Calculated properties

crystal  symmetry  case  method  remark  result  measured
V3HfO9  No. 9  -  r2SCAN+U  -  theoretical density 3.61 g cm⁻³; E_hull (compound itself excluded from the hull) 51 meV per atom  -
ordered Ba0.5Ca0.5O2  No. 2  -  r²SCAN  -  shear modulus G 37 GPa; Young's modulus (Y) 96 GPa  -
ordered AgIn0.0625Al0.9375Se0.5S1.5 (112)  No. 1  -  r²SCAN  -  E_surf 0.51 J/m^2  -
lapieite (NiCuSbS3)  -  (001) slab, ISPIN = 1  r²SCAN  -  E_surf 0.32 J/m^2  -
CdSr3O (001)  No. 123  -  r2SCAN+rVV10  -  E_surf 0.60 J/m^2  -
Mg3TeO6 (magnesium orthotellurate)  No. 146  -  r2SCAN+rVV10  -  cell volume per atom 10.4 A^3/atom  -
Ca7Ge3N2  No. 139  -  HSE  -  calculated band gap E_g 0.00 eV  -
CeIrGe  Pnma  -  r²SCAN  -  cell volume per atom 19.7 A^3/atom  volume 19.52 Å³/atom (diffraction)
Zn2Mg5La (103)  No. 71  -  r²SCAN  -  H2 adsorption energy ΔE_ads in the molecular state from r2SCAN -0.13 eV  -
PrB12 (praseodymium dodecaboride)  No. 225  (111) slab  r²SCAN  -  E_surf 2.86 J/m^2  -
Y3Mg  P63/mmc  -  r²SCAN  -  shear modulus G 26 GPa; Young's modulus (Y) 64 GPa  -
Zn4Se3S  P-43m  -  r²SCAN  -  cell volume per atom 21.9 A^3/atom  -
Ca2MgO3  P-3m1  -  PBE0  -  magnetic moment per atom 0.00 Bohr magnetons per atom  -
WMo  Fd-3m  -  r²SCAN  -  shear modulus G 142 GPa; Young's modulus (Y) 367 GPa  -
Ba3Si2As4  No. 15  -  HSE  -  calculated min. direct gap 1.40 eV; calculated fundamental gap including spin–orbit effects 1.32 eV  -
KSrTa2O6  P4/mmm  -  r2SCAN+rVV10  -  shear modulus G 118 GPa; Young's modulus (Y) 299 GPa  -
Al2O3  Pbcn  V on Al's site  r2SCAN, against HSE06's band edges  -  donor transition level below the conduction band minimum 4.46 eV; acceptor level above the VBM 4.96 eV; ionization energy of the deepest defect level, measured from the nearer band edge 3.03 eV  -
Cd11PtC12N24  No. 12  -  B3LYP  -  cell volume per atom 13.7 A^3/atom  -
Te4O9  R-3  -  r2SCAN+rVV10  -  compression modulus 53 GPa  -
Tl3Pu2  No. 139  -  r²SCAN  -  theoretical density 13.10 g cm⁻³; E_hull (compound itself excluded from the hull) 42 meV per atom; E_coh per atom 2.75 eV atom⁻¹; Fermi-level density of states 1.13 per eV per atom  -
Sr4Ti3O10  I4/mmm  V on Ti's site  r2SCAN, against HSE06's band edges  -  donor transition level below the conduction band minimum 1.00 eV; acceptor level above the VBM 2.83 eV; ionization energy of the deepest defect level, measured from the nearer band edge 1.00 eV; defect-related photoluminescence (PL) peak energy 1.50 eV; defect capture barrier E_b (classical) 0.65 eV  -
PrHfSbO6  P312  -  r²SCAN  -  shear modulus G 64 GPa; Young's modulus (Y) 168 GPa  -
MnMgAg2O4  No. 10  neutral missing Mn atom (VMn)  r2SCAN+U  -  M_tot(with vacancy) − M_tot(pristine) 6.45 Bohr magnetons  -
VYB4  No. 55  -  r2SCAN+rVV10  -  theoretical density 5.09 g cm⁻³; E_hull (compound itself excluded from the hull) -22 meV per atom; E_coh per atom 6.53 eV atom⁻¹; Fermi-level density of states 0.17 per eV per atom  -
W3HfRb2O12  No. 166  -  HSE  -  calculated min. direct gap 4.01 eV  -
SnCdLi2Te4  No. 82  -  HSE06+D3  -  cell volume per atom 30.7 A^3/atom  -
SnCsTeSe2  No. 2  -  r2SCAN+rVV10  -  shear modulus G 9 GPa; Young's modulus (Y) 23 GPa  -
CuBaTe2  No. 14  -  r²SCAN  -  formation energy -1.01 eV atom⁻¹  -
Lu3Ga5O12 (lutetium gallium garnet)  No. 230  (100) slab  r²SCAN  -  E_surf 1.73 J/m^2  -
Ba2Sb2O7  No. 74  -  r²SCAN  without LO-TO splitting  highest phonon wavenumber at q = 0 (without LO–TO splitting) 735 cm⁻¹  -
Mg4Bi2O9 (10-10)  No. 165  -  DD-RSH-CAM, as a correction to r2SCAN+rVV10  -  depth of the valence band maximum below the vacuum level from DD-RSH-CAM 8.36 eV; DD-RSH-CAM electron affinity 4.33 eV  -
TiCd31Se32  No. 221  -  r²SCAN  -  magnetic moment per atom 0.00 Bohr magnetons per atom  -